compound; space group; case; experiment; method; remark; result
WMo2Te2O15; P1; -; -; HSE06; -; heat of formation -1.4 eV atom⁻¹
LaMg2Ag2 intermetallic; I4/mmm; -; -; PET-MAD, Reuss's bound at 300 K (on a structure that the potential relaxed and DFT didn't); -; Reuss-averaged bulk modulus BR at 300 K (ML potential) 58 GPa
ZnAl2S4; I-4; window: 120 400; -; PBEsol; -; "wavenumber of the most intense Raman band in the 120–400 cm⁻¹ region 224 cm^-1; Raman scattering efficiency of the strongest peak in the 120–400 cm⁻¹ range 1090.5 10⁻⁹ per cm and steradian; total Raman scattering efficiency in the 120–400 cm⁻¹ range (excluding LO modes) 1345.2 10⁻⁹ per cm and steradian; fraction of the full spectrum's integrated Raman intensity due to the strongest line from 120 to 400 cm⁻¹ 72 %; frequency of the highest optical mode at q = 0 neglecting LO–TO splitting 446 cm^-1"
yttrium cadmium hydride (Y2CdH2); I4/mmm; wavelength: 633, thickness: 10; -; r2SCAN; -; "b* -5; chroma C* 5; solar absorptance of a flat surface 53 %; luminous transmittance T_lum at a film thickness of 10 nm 33 %; width of the spectral range with hyperbolic behavior 0.00 eV"
titanium nickel hydride (Ti3NiH); P42/mmc; -; -; r2SCAN; the magnetic order is undecided; "maximum local moment m_max 0.39 μ_B; magnetization 0.00 T; spin polarization ratio at the Fermi energy (absolute value) 0.0 %; E(lowest non-FM order) − E(FM) -3 meV per magnetic atom"
lithium lead bromide (LiPb2Br5); I4/mcm; -; -; r2SCAN+rVV10; -; heat of formation -1.1 eV atom⁻¹
NiAs-type scandium monotelluride; -; -; -; r2SCAN+rVV10; -; "width of the spectral range with hyperbolic behavior 0.00 eV; chroma C* 7; CIELAB lightness 55; colour coordinate a* 7; b* -3; smallest eigenvalue of the plasma frequency tensor 2.76 eV"
Li2O2; Cmce; -; -; r2SCAN; -; decomposition energy ΔEd (compound minus competing phases) 56 meV per atom
zirconium oxide (Zr3O); R32; -; -; r2SCAN+rVV10; -; "ωp,max 2.21 eV; maximum-to-median ratio of the three principal plasma frequencies 1.6"
silver scandium sulfide (AgScS2); P-3m1; -; -; r2SCAN+rVV10; -; heat of formation -1.4 eV atom⁻¹
lithium calcium tantalum oxide (LiCa2Ta3O10); I-4m2; -; -; a calculation of effective masses (r2SCAN on HSE06's structure, without spin-orbit coupling); -; "avg. mh* 3.55 m0; conduction-band density of states effective mass 0.94 m0; minimum directional electron effective mass 0.30 m0; splitting between the lowest and next conduction bands at the conduction band minimum 0.21 eV; valence-band DOS effective mass 7.40 m0; hole effective mass in the lightest direction 2.40 m0"
KZn(SO4)Cl; P3; -; -; r2SCAN; -; "frequency of the highest optical mode at q = 0 neglecting LO–TO splitting 1214 cm^-1; strongest IR peak wavenumber 1061 cm^-1; fraction of the total IR intensity in the strongest line 55 %; integrated intensity of the strongest infrared band 1956 km/mol per formula unit; summed intensity of all IR-active modes per unit volume 23.69 km/mol per Å³"
lithium hydride (Li3H2); P63/mmc; -; -; r2SCAN, from the optical spectrum; -; free-carrier plasma energy 3.68 eV
Cs2TiN2; Ibam; -; -; r2SCAN+rVV10; -; static dielectric constant κ 18
Li2Mg2Hg5Cd; P4/mmm; -; -; r2SCAN; -; heat of formation -0.3 eV atom⁻¹
NbO2(ClO2); Pc; -; -; r2SCAN+rVV10; -; "lowest optical phonon frequency 46 cm^-1; ω_max(Γ) with LO–TO splitting 919 cm^-1; summed width of the hyperbolic frequency windows 605 cm^-1; wavenumber of the lowest infrared-active vibration 66 cm^-1"
Ba3PtN; Cmcm; -; -; r2SCAN; -; V/N 30 Å3/atom
KHf2SbO6; R3m; -; -; r2SCAN; -; decomposition energy ΔEd (compound minus competing phases) 62 meV per atom
empressite (AgTe); -; -; band gap = 0.73 eV (orthorhombic); HSE06; -; calculated direct gap Eg^dir 0.87 eV
SrHgTl2; Cmcm; -; -; r2SCAN, from the optical spectrum; -; free-carrier plasma energy 4.68 eV
H-lanthanum orthoborate; P21/m; temperature: 300; -; r2SCAN; -; Γ_4ph/Γ_total of heat-carrying phonons at 300 K (r2SCAN, BTE) 19 %
magnesium indium chloride (MgInCl3); R3m; -; -; r2SCAN; -; heat of formation -1.7 eV atom⁻¹
thallium barium oxide (TlBaO3); Imma; -; -; r2SCAN, from the optical spectrum; -; free-carrier plasma energy 3.15 eV
lithium nickel nitride (LiNiN); Pmc21; -; -; r2SCAN; -; heat of formation -0.1 eV atom⁻¹
Zr2COI2; P2/c; -; -; r2SCAN+D4; -; "volumetric mass density 5.11 g/cc; decomposition energy ΔEd (compound minus competing phases) 93 meV per atom"
NaCaVO4; Cmcm; -; static permittivity = 9.9 (polycrystal, 94.6% dense, Hakki-Coleman resonator); PBEsol; -; static dielectric constant κ 13
K2PtBr4; P4/mmm; -; -; r2SCAN+rVV10; -; "volumetric mass density 4.33 g/cc; decomposition energy ΔEd (compound minus competing phases) 34 meV per atom; crystal binding energy relative to isolated atoms 3.25 eV atom⁻¹"
La2GeSe; P4/mmm; -; -; phonons alone in PBEsol, at 300 K; -; electron MFP at 300 K 13.7 nm
NdAgPo2; P212121; -; -; HSE06; 4f levels left out; calculated bandgap 1.1 eV
strontium lead oxide (Sr3PbO4); Pm-3m; -; -; r2SCAN; -; me* 0.49 m0
chromium phosphide (CrP3); Pnma; -; -; r2SCAN; -; heat of formation -0.3 eV atom⁻¹
RbSnF3; Pmmn; -; -; r2SCAN+rVV10; -; magnetic moment 0.0 Bohr magnetons per atom